DFT results

Formula & Space group & System & observed & Method & Theoretical E$_{gap}$ [eV] \\
\hline
rhombohedral LiTaN$_{2}$ & R$\bar{3}$m, #166 & - & - & HSE06 hybrid DFT & 2.09 \\
trigonal RbInW$_{2}$O$_{8}$ & P$\bar{3}$m1, #164 & - & - & HSE06 hybrid DFT & 6.34 \\
monoclinic K$_{2}$TiSe$_{2}$S & C2/c, #15 & - & - & HSE06 hybrid DFT & 1.87 \\
hexagonal barium titanium sulfide & P6$_{3}$mc, #186 & - & BaTiS3 (hexagonal room-temperature phase, P63cm): band gap 0.3 eV (300 K, scanning tunnelling spectroscopy) & HSE06 hybrid DFT & 0.73 \\
orthorhombic sodium cyanide & Imm2, #44 & - & - & HSE06 hybrid DFT & 7.11 \\
orthorhombic YPaPoO$_{6}$ & Cmcm, #63 & - & - & HSE06 hybrid DFT & 3.20 \\
PbFCl-type calcium hydride chloride & - & - & - & HSE06 hybrid DFT & 4.96 \\
tetragonal CsLiBeCl$_{4}$ & I$\bar{4}$, #82 & start: r²SCAN & - & GW (G0W0@r2SCAN) & 9.12 \\
monoclinic FePTe & P2$_{1}$/c, #14 & - & - & r2SCAN meta-GGA & 1.04 \\
tetragonal Li$_{2}$CuAlP$_{2}$ & I$\bar{4}$2d, #122 & - & - & HSE06 hybrid DFT & 1.56 \\
M-type lutetium tantalate & C2/c, #15 & - & - & HSE06 hybrid DFT & 5.74 \\
orthorhombic IrAsS & Pmn2$_{1}$, #31 & - & - & r2SCAN+rVV10 & 1.13 \\
tetragonal KLi$_{2}$NbS$_{4}$ & I$\bar{4}$2m, #121 & - & - & evGW0 & 4.07 \\
tetragonal CsLaF$_{4}$ & P4/mmm, #123 & - & - & HSE06 hybrid DFT & 8.05 \\
monoclinic phosphorus oxynitride & Cc, #9 & - & - & HSE06 hybrid DFT & 6.72 \\
SrSc2Te4 & P2/m & - & - & r2SCAN+rVV10 & 0.52 \\